Formula & Symmetry & Case & observed & Functional & Result \\
\hline
In₃Lu & #221 & - & - & GGA-PBEsol & phonon-limited resistivity at 300 K along the best direction 11.53 μΩ cm; ratio of the highest to the lowest resistivity by direction 1.00; resistivity at 300 K of a square wire 8 nm wide 25.8 μΩ cm \\
WB₂O₆ & #147 & - & - & HSE & theoretical least direct gap 4.21 eV \\
BeZrB₄ & #65 & - & - & the learned potential PET-MAD, at its own relaxed structure and not DFT's & volume in a learned potential, at its own relaxed structure 8.49 Å³ per atom; formation energy in a learned potential, at its own relaxed structures -0.530 eV per atom; energy above rivals in a learned potential, at its own relaxed structures 46 meV per atom \\
PbBaO₂ & #6 & - & - & r²SCAN & density 7.83 g/cm³; cohesive energy 4.65 eV/atom \\
W₂Au₃Rb₇O₈ & #164 & - & - & the Bethe-Salpeter equation (on r2SCAN's bands) & binding energy of the lowest singlet exciton by the Bethe-Salpeter equation 0.671 eV; height of the first bright exciton above the lowest singlet 0.000 meV; separation of the lowest singlet from the first that isn't dark 0.000 meV; total oscillator strength of the first bright exciton 0.28 per nm³; best-polarised oscillator strength of the first bright exciton 0.4 per nm³; height of the lowest singlet exciton above the lowest triplet 411.0 meV \\
CuSr₂LiH₆ & #139 & - & - & r²SCAN & density 3.88 g/cm³; energy above competing phases 27 meV/atom; cohesive energy 2.79 eV/atom \\
Li₅B₄C₆ & #12 & - & - & r2SCAN+rVV10 & formation energy -0.35 eV per atom \\
ScI3Cl2 & C2/m & - & - & r2SCAN+rVV10 & magnetic moment 0.00 μB per atom \\
Pb2NbS2 & R3m & - & - & r2SCAN+rVV10 & density 8.12 g/cm³; energy above competing phases 37 meV/atom; cohesive energy 4.64 eV/atom; states at Fermi level 0.36 per eV per atom \\
HfCs₂F₆ & #38 & - & - & r²SCAN & formation energy -3.64 eV per atom \\
MgCaGe₂N₄ & #82 & - & - & r²SCAN & hole mass in the heaviest direction 2.88 mₑ; holes' distance to the next band at their edge 0.27 eV; electrons' least distance to the next band, among the states near their edge 1.55 eV; holes' least distance to the next band, among the states near their edge 0.18 eV \\
SnPbI₄ & #12 & - & - & HSE06+D3 & formation energy -0.59 eV per atom \\
Ga₂SiF₆ & #164 & - & - & HSE & theoretical band gap 5.67 eV \\
PtBe₂Se₃ & #9 & - & - & r²SCAN & density 6.70 g/cm³; energy above competing phases 270 meV/atom; cohesive energy 3.97 eV/atom; states at Fermi level 0.17 per eV per atom \\
BiRbTe₂ & #166 & temperature: 300 & - & Boltzmann equation in PET-MAD, on a structure that the potential relaxed and DFT didn't & share of the lattice thermal conductivity that is tunnelling between modes at 300 K by the Boltzmann equation in a learned potential 12 %; share of the heat-carrying phonons' scattering that is by four-phonon collisions at 300 K by the Boltzmann equation in a learned potential 15 %; free path beyond which half of the heat is carried at 300 K by the Boltzmann equation in a learned potential 7.8 nm \\
Ca3GeN & Pnma & - & - & r2SCAN+rVV10 & formation energy -0.90 eV per atom \\
SnIrTh & #189 & - & - & r²SCAN & formation energy -0.97 eV per atom \\
In₂S₃ & #141 & - & - & r2SCAN+rVV10 & magnetic moment 0.00 μB per atom \\
rhombohedral perovskite NbKO₃ & - & - & - & G0W0 with spin-orbit coupling & theoretical band gap 3.94 eV \\
perovskite HfBaS₃ & - & - & - & r²SCAN & magnetic moment 0.00 μB per atom \\
CdAg₄Sr & #187 & - & - & r²SCAN & spin polarisation of the current, negative for the minority spin 0.0 %; lowest plasma frequency of any direction 4.88 eV; highest plasma frequency of any direction 8.11 eV; resistivity times mean free path 13.4 10⁻¹⁶ Ω m²; resistivity times mean free path, along the best axis 7.9 10⁻¹⁶ Ω m²; resistivity times mean free path, along the worst axis 20.8 10⁻¹⁶ Ω m² \\
Mg₂Li₆Si₃ & #71 & - & - & r²SCAN & magnetic moment 0.00 μB per atom \\
AlRe & #129 & - & - & r²SCAN & magnetic moment 0.00 μB per atom \\
KOCN & #166 & gap: HSE06, wavelength: 532, thickness: 500 & - & r2SCAN with independent particles and HSE06's gap & spread of the onset of absorption between polarisations 0.78 eV; absorption coefficient at 532 nm 0.00 per μm; electronic permittivity by independent particles 2.20; Abbe number 53.6 \\
GaGeSe & #164 & - & - & r2SCAN, averaged at 300 K & mean hole mass 0.42 mₑ \\
YPtI & R-3m & - & - & r2SCAN+rVV10 & mean mass of the heavier carrier 1.76 mₑ \\
SrSnP & P4/nmm & - & electron–phonon coupling constant 0.55 (tetragonal CaGaN type, single crystal, by McMillan's formula, heat capacity with inverted McMillan formula) & linear response in PBEsol & electron-phonon coupling λ 0.48 \\
CdRbSb & #198 & - & - & r²SCAN & density 4.63 g/cm³; energy above competing phases 65 meV/atom; cohesive energy 1.91 eV/atom \\
perovskite NiCaH₃ & - & - & - & GGA-PBEsol & resistivity at 300 K of a square wire 8 nm wide 5.7 μΩ cm \\
Zn₄La₃CaTe₂ & #166 & - & - & r²SCAN & formation energy -0.97 eV per atom \\
ordered LiHg₀.₅Cd₀.₅ & #216 & - & - & linear response in PBEsol & electron-phonon coupling λ 0.54 \\
Ti₂GeN & #194 & - & - & GGA-PBEsol & formation energy -1.35 eV per atom \\